Calculated properties

ZrO2 (Pca21) (-2% biaxial strain in the (001) plane) was studied in GGA-PBEsol, where its volume equals 10.9 Å³/atom. In the lab, unstrained ZrO2 (Pca21) shows a volume of 11.28 Å³/atom (diffraction).
Within GGA-PBEsol, rhombohedral MnCo3 (R-3m, no. 166) is found to have a lattice constant a of 7.912 Å, a lattice constant c of 2.436 Å, a density of 8.741 g/cm³, a mean distance to the nearest neighbour of 2.424 Å, a shortest distance from Co to its first shell of neighbours of 2.424 Å and a longest distance from Co to its first shell of neighbours of 2.436 Å.
Within LDA, 1T-PtSe2 (P-3m1) (remark: doubtful) is found to have a mean Fermi velocity of 4.786 10⁵ m/s.
Within HSEsol, tetragonal Mg4CdO5 (I4/m, no. 87) is found to have a calculated smallest direct gap of 4.517 eV.
Within MACE-MPA-0 (machine-learned potential), Sn2BiNbO6 (P4/mmm) is found to have a volume of 15.5 Å³/atom.
rhombohedral yttrium orthoaluminate (R-3c, no. 167) was studied in PBE0@PBE, where its calculated smallest direct gap equals 7.750 eV.
rhombohedral GeTiO3 (R-3, no. 148) was studied in GGA-PBE, where its calculated smallest direct gap equals 1.512 eV.
monoclinic CsGaTe2 (C2/c, no. 15) was studied in PBE+D3(BJ), where its mean electron mass equals 0.34 m_e.